DFT results

## AlInB8P6Sb4 in #6, +2% axial strain in the [010] direction
r²SCAN results
computed E_gap: 0.41 eV

## zinc-blende GaN in F-43m, -2.4% uniaxial strain along [110], other dimensions held
PBEsol results
static dielectric constant ε0: 10.1
observed: unstrained GaN (zincblende, F-43m): static permittivity = 9.4 (300 K)

## Mn2GeCl6 in #12, udud magnetic order
optB86b-vdW+U results
largest local magnetic moment (spin contribution): 4.643 μ_B
ΔE vs. the calculation with initially parallel spins: 0.341 meV per Mn atom

## NaBrF2 in #166
r²SCAN results
hole effective mass (harmonic mean over directions): 1.282 m0

## Li2O (dilithium oxide) in #62, +1.5% axial strain in the [001] direction
r2SCAN0 results
computed smallest direct gap: 8.772 eV

## potassium lithium scandium bromide K2LiScBr6 in #127
r2SCAN+rVV10 results
median of the optical transition energies: 8.259 eV

## TaVSi2As2 in #99, ε_biax = +1.2% in the (110) plane
r2SCAN-L results
DOS within ~0.2 eV of EF: 0.266 states/eV per atom

## CO2 (carbon dioxide) in #136
r2SCAN+rVV10+SOC results
volume per atom: 13.5 Å³ per atom
observed: CO2 (Pa-3): volume = 14.82 Å³/atom (150 K, diffraction)

## GaAg3 intermetallic in #194
PBEsol results
DOS within ~0.2 eV of EF: 0.287 states/eV per atom

## indium aluminum selenide InAlSe2 in #122, at 1 GPa
HSE06 results
volume per atom: 27.0 Å³ per atom

## Ca8Co intermetallic in #225, +1.5% axial strain in the [110] direction
r²SCAN results
crystal density: 1.810 g/cm^3
mean nearest-neighbor separation: 2.979 Å
minimum first-shell distance around Ca: 2.700 Å
largest Ca–ligand distance in the first coordination shell: 3.999 Å
mean strain normal to the load axis: -0.366 %

## barium zirconium silver oxide Ba4ZrAgO8 in #65
SevenNet-0 (machine-learned potential) results
remark: without LO-TO splitting
ω_max(Γ): 683 cm^-1

## Hf2Zr2S7Se in #156, +2% axial strain in the [0001] direction
rev-vdW-DF2 results
me*: 0.61 m0

## calcium gold arsenide CaAu4As2 in #166, in the CaAu4Sb2 lattice
r²SCAN results
DOS within ~0.2 eV of EF: 0.160 states/eV per atom

## K2Sb2SSe3 in #1, at 6 GPa
HSE06 results
me*: 0.30 m0

## CdClI in #12
vdW-DF2 results
volume per atom: 33.8 Å³ per atom